Zr3GeO8 (Cmmm), in the Sn3GeO8 lattice
functional: GGA-PBE
shear modulus (VRH average): 99.14 GPa
isotropic Young's modulus in the Voigt–Reuss–Hill (VRH) scheme: 259.4 GPa
ν (Hill average): 0.308
longitudinal wave velocity of the polycrystalline aggregate: 8.042 km/s
polycrystalline transverse sound velocity: 4.234 km/s

Ag2CdSiSe4 (Aem2)
functional: MACE-MPA-0 (machine-learned potential)
shear modulus (VRH average): 11.56 GPa
isotropic Young's modulus in the Voigt–Reuss–Hill (VRH) scheme: 31.84 GPa
max. Γ phonon freq. (computed cell): 374.7 cm-1
relative energy vs. I-4 ordering: 7.278 meV/atom

ZrNbO4 (P-4m2)
functional: PET-OMat-S (machine-learned potential)
shear modulus (VRH average): 66.07 GPa
isotropic Young's modulus in the Voigt–Reuss–Hill (VRH) scheme: 174.6 GPa
second-order elastic constant C11: 338.2 GPa
second-order elastic constant C12: 195.0 GPa
second-order elastic constant C13: 60.48 GPa
second-order elastic constant C33: 234.1 GPa

La2FeCoO6 (C2/c)
functional: PET-OMat-S (machine-learned potential)
shear modulus (VRH average): 63.64 GPa
isotropic Young's modulus in the Voigt–Reuss–Hill (VRH) scheme: 165.9 GPa
max. Γ phonon freq. (computed cell): 653.9 cm-1
relative energy vs. P-1 ordering: 9.736 meV/atom
ν (Hill average): 0.303
longitudinal wave velocity of the polycrystalline aggregate: 5.742 km/s

SnGe2C (P-6m2)
functional: PW91
shear modulus (VRH average): 50.36 GPa
isotropic Young's modulus in the Voigt–Reuss–Hill (VRH) scheme: 123.2 GPa
second-order elastic constant C11: 144.4 GPa
second-order elastic constant C12: 45.86 GPa
second-order elastic constant C13: 27.24 GPa
second-order elastic constant C33: 176.9 GPa

In4P2AsSb (P-42m)
functional: MACE-MPA-0+D3(BJ) (machine-learned potential)
shear modulus (VRH average): 21.67 GPa
isotropic Young's modulus in the Voigt–Reuss–Hill (VRH) scheme: 58.00 GPa
second-order elastic constant C11: 77.72 GPa
second-order elastic constant C12: 52.25 GPa
second-order elastic constant C13: 50.89 GPa
second-order elastic constant C33: 74.91 GPa

Ti2SnMoS8 (C2/m)
functional: PET-MAD-S 1.6 (machine-learned potential)
shear modulus (VRH average): 28.92 GPa
isotropic Young's modulus in the Voigt–Reuss–Hill (VRH) scheme: 68.76 GPa

Cd3BiSb (Cmme)
functional: PET-OMAD-S (machine-learned potential)
shear modulus (VRH average): 5.71 GPa
isotropic Young's modulus in the Voigt–Reuss–Hill (VRH) scheme: 16.34 GPa
max. Γ phonon freq. (computed cell): 144.0 cm-1

CoPdMn (P-3m1)
functional: MACE-MPA-0 (machine-learned potential)
remark: not the ground state
shear modulus (VRH average): 62.04 GPa
isotropic Young's modulus in the Voigt–Reuss–Hill (VRH) scheme: 158.4 GPa
second-order elastic constant C11: 201.2 GPa
second-order elastic constant C12: 58.80 GPa
second-order elastic constant C13: 75.03 GPa
second-order elastic constant C33: 256.6 GPa

VAlO3 (R32)
functional: MACE-MPA-0 (machine-learned potential)
shear modulus (VRH average): 82.00 GPa
isotropic Young's modulus in the Voigt–Reuss–Hill (VRH) scheme: 217.6 GPa
second-order elastic constant C11: 341.0 GPa
second-order elastic constant C12: 181.7 GPa
second-order elastic constant C13: 139.8 GPa
second-order elastic constant C33: 297.5 GPa

zinc-blende magnesium monoxide, in the ZnO lattice
functional: WC
shear modulus (VRH average): 40.55 GPa
isotropic Young's modulus in the Voigt–Reuss–Hill (VRH) scheme: 110.3 GPa
second-order elastic constant C11: 150.9 GPa
second-order elastic constant C12: 122.2 GPa
second-order elastic constant C44: 78.70 GPa
experimental value: unstrained MgO (cubic, Fm-3m): Young's modulus = 320 GPa; unstrained MgO (periclase, Fm-3m): shear modulus = 130.3 GPa (298 K)

CuMn2InTe4 (I-42m)
functional: MACE-MPA-0 (machine-learned potential)
shear modulus (VRH average): 14.63 GPa
isotropic Young's modulus in the Voigt–Reuss–Hill (VRH) scheme: 39.14 GPa
ν (Hill average): 0.338
longitudinal wave velocity of the polycrystalline aggregate: 3.392 km/s
polycrystalline transverse sound velocity: 1.679 km/s
θD^el: 176.8 K

hexagonal diamond elemental silicon
functional: Tersoff (force field)
shear modulus (VRH average): 51.96 GPa
isotropic Young's modulus in the Voigt–Reuss–Hill (VRH) scheme: 132.4 GPa
second-order elastic constant C11: 172.3 GPa
second-order elastic constant C12: 69.28 GPa
second-order elastic constant C13: 51.80 GPa
second-order elastic constant C33: 189.8 GPa
experimental value: Si (Fd-3m): shear modulus = 68.1 GPa (Voigt average of single-crystal constants), Young's modulus = 179 GPa

magnesium antimonate (P-42_1m)
functional: MACE-MPA-0 (machine-learned potential)
shear modulus (VRH average): 74.89 GPa
isotropic Young's modulus in the Voigt–Reuss–Hill (VRH) scheme: 191.1 GPa
relative energy vs. P42/mnm ordering: 128.3 meV/atom
ν (Hill average): 0.276
longitudinal wave velocity of the polycrystalline aggregate: 6.579 km/s
polycrystalline transverse sound velocity: 3.660 km/s

rock-salt barium monosulfide (Fm-3m)
functional: PET-OMat-S+D3(BJ) (machine-learned potential)
shear modulus (VRH average): 25.09 GPa
isotropic Young's modulus in the Voigt–Reuss–Hill (VRH) scheme: 63.10 GPa
second-order elastic constant C11: 100.8 GPa
second-order elastic constant C12: 14.58 GPa
second-order elastic constant C44: 17.19 GPa
ν (Hill average): 0.257

zinc-blende mercury(II) telluride
functional: GGA-PBEsol
shear modulus (VRH average): 14.02 GPa
isotropic Young's modulus in the Voigt–Reuss–Hill (VRH) scheme: 37.88 GPa
ΔE relative to the WZ phase: -9.48 meV/atom
ν (Hill average): 0.351
longitudinal wave velocity of the polycrystalline aggregate: 2.793 km/s
polycrystalline transverse sound velocity: 1.337 km/s
experimental value: shear modulus = 14.6 GPa (290 K, Hill average from single-crystal stiffnesses), Young's modulus = 39.4 GPa (290 K, Hill average from single-crystal stiffnesses), Poisson's ratio = 0.344 (isotropic average of measured elastic constants), longitudinal speed of sound = 2.76 km/s (298 K)

Sn3Ge2Pb (P3m1)
functional: PET-OMat-S (machine-learned potential)
shear modulus (VRH average): 16.24 GPa
isotropic Young's modulus in the Voigt–Reuss–Hill (VRH) scheme: 42.38 GPa
second-order elastic constant C11: 57.73 GPa
second-order elastic constant C12: 25.95 GPa
second-order elastic constant C13: 23.45 GPa
second-order elastic constant C33: 65.18 GPa

LiAsF4 (C2/m)
functional: PBE+D3(BJ)
shear modulus (VRH average): 13.56 GPa
isotropic Young's modulus in the Voigt–Reuss–Hill (VRH) scheme: 34.14 GPa
ν (Hill average): 0.259

ZnZrF6 (Fm-3m)
functional: MACE-MPA-0 (machine-learned potential)
shear modulus (VRH average): 29.26 GPa
isotropic Young's modulus in the Voigt–Reuss–Hill (VRH) scheme: 78.04 GPa
second-order elastic constant C11: 159.3 GPa
second-order elastic constant C12: 37.40 GPa
second-order elastic constant C44: 17.03 GPa
ν (Hill average): 0.333

Co9Al2Ge (P-3m1)
functional: SevenNet-l3i5 (machine-learned potential)
shear modulus (VRH average): 48.24 GPa
isotropic Young's modulus in the Voigt–Reuss–Hill (VRH) scheme: 131.3 GPa
second-order elastic constant C11: 278.8 GPa
second-order elastic constant C12: 114.5 GPa
second-order elastic constant C13: 78.56 GPa
second-order elastic constant C33: 319.9 GPa

copper thiogallate (P3m1)
functional: PET-OMAD-S (machine-learned potential)
shear modulus (VRH average): 26.32 GPa
isotropic Young's modulus in the Voigt–Reuss–Hill (VRH) scheme: 70.91 GPa
second-order elastic constant C11: 112.5 GPa
second-order elastic constant C12: 69.73 GPa
second-order elastic constant C13: 45.06 GPa
second-order elastic constant C33: 152.2 GPa

Ta2VC3 (Immm)
functional: PET-OMAD-S (machine-learned potential)
shear modulus (VRH average): 162.8 GPa
isotropic Young's modulus in the Voigt–Reuss–Hill (VRH) scheme: 412.6 GPa
ν (Hill average): 0.267
longitudinal wave velocity of the polycrystalline aggregate: 6.517 km/s
polycrystalline transverse sound velocity: 3.675 km/s
θD^el: 559.4 K

Cd5Zn5S2Te8 (Cm)
functional: Stillinger-Weber (force field)
shear modulus (VRH average): 22.79 GPa
isotropic Young's modulus in the Voigt–Reuss–Hill (VRH) scheme: 59.73 GPa
ν (Hill average): 0.310
longitudinal wave velocity of the polycrystalline aggregate: 3.837 km/s
polycrystalline transverse sound velocity: 2.012 km/s
θD^el: 217.8 K

Ta4InTe4Se4 (F-43m)
functional: MACE-MPA-0 (machine-learned potential)
shear modulus (VRH average): 16.94 GPa
isotropic Young's modulus in the Voigt–Reuss–Hill (VRH) scheme: 45.95 GPa
second-order elastic constant C11: 72.50 GPa
second-order elastic constant C12: 43.82 GPa
second-order elastic constant C44: 18.93 GPa
ν (Hill average): 0.356

ZrV3N4 (Cmmm)
functional: PET-OMat-S (machine-learned potential)
remark: not the ground state
shear modulus (VRH average): 138.8 GPa
isotropic Young's modulus in the Voigt–Reuss–Hill (VRH) scheme: 354.7 GPa
ν (Hill average): 0.278
longitudinal wave velocity of the polycrystalline aggregate: 8.361 km/s
polycrystalline transverse sound velocity: 4.639 km/s
θD^el: 722.5 K

Al2AsSb (P-4m2), on the lattice of Ga2AsSb
functional: r²SCAN
shear modulus (VRH average): 38.08 GPa
isotropic Young's modulus in the Voigt–Reuss–Hill (VRH) scheme: 96.21 GPa
second-order elastic constant C11: 126.0 GPa
second-order elastic constant C12: 27.19 GPa
second-order elastic constant C13: 50.40 GPa

B2 MgLu (Pm-3m)
functional: CHGNet 0.3.0 (machine-learned potential)
shear modulus (VRH average): 8.23 GPa
isotropic Young's modulus in the Voigt–Reuss–Hill (VRH) scheme: 23.50 GPa
second-order elastic constant C11: 55.63 GPa
second-order elastic constant C12: 54.12 GPa
second-order elastic constant C44: 23.91 GPa
ν (Hill average): 0.428

Ga5Al3Se8 (P3m1)
functional: PET-OMat-S+D3(BJ) (machine-learned potential)
shear modulus (VRH average): 17.88 GPa
isotropic Young's modulus in the Voigt–Reuss–Hill (VRH) scheme: 44.62 GPa
second-order elastic constant C11: 91.67 GPa
second-order elastic constant C12: 25.59 GPa
second-order elastic constant C13: 8.42 GPa
second-order elastic constant C33: 34.14 GPa

zinc monoselenide (P6_3mc), in the ZnS lattice
functional: SevenNet-0 (machine-learned potential)
shear modulus (VRH average): 15.42 GPa
isotropic Young's modulus in the Voigt–Reuss–Hill (VRH) scheme: 44.12 GPa
second-order elastic constant C11: 125.6 GPa
second-order elastic constant C12: 99.92 GPa
second-order elastic constant C13: 88.63 GPa
second-order elastic constant C33: 146.6 GPa
experimental value: unstrained ZnSe (F-43m): shear modulus = 28.9 GPa (polycrystal, ultrasonic pulse-echo overlap), Young's modulus = 68.9 GPa (CVD material)

trigonal elemental selenium
functional: revPBE+D3(BJ)
shear modulus (VRH average): 24.66 GPa
isotropic Young's modulus in the Voigt–Reuss–Hill (VRH) scheme: 59.80 GPa
second-order elastic constant C11: 48.73 GPa
second-order elastic constant C12: 10.51 GPa
second-order elastic constant C13: 32.64 GPa
experimental value: shear modulus = 9.2 GPa (trigonal, isotropic value for single-crystal data), Young's modulus = 23.4 GPa (hexagonal, isotropic average of single-crystal elastic constants, ultrasonics), C11 = 18.6 GPa (trigonal, single crystal, 298 K), C12 = 6.6 GPa (at room temperature, on a single crystal), C13 = 26.2 GPa (hexagonal, single crystal, 300 K)

CoMnCSe (Pmn21)
functional: MACE-MPA-0 (machine-learned potential)
shear modulus (VRH average): 36.59 GPa
isotropic Young's modulus in the Voigt–Reuss–Hill (VRH) scheme: 96.78 GPa

ordered BaI0.25Cl1.75 (Pm)
functional: PET-OMat-S (machine-learned potential)
shear modulus (VRH average): 9.47 GPa
isotropic Young's modulus in the Voigt–Reuss–Hill (VRH) scheme: 25.44 GPa
ν (Hill average): 0.343
longitudinal wave velocity of the polycrystalline aggregate: 3.155 km/s
polycrystalline transverse sound velocity: 1.542 km/s
θD^el: 162.2 K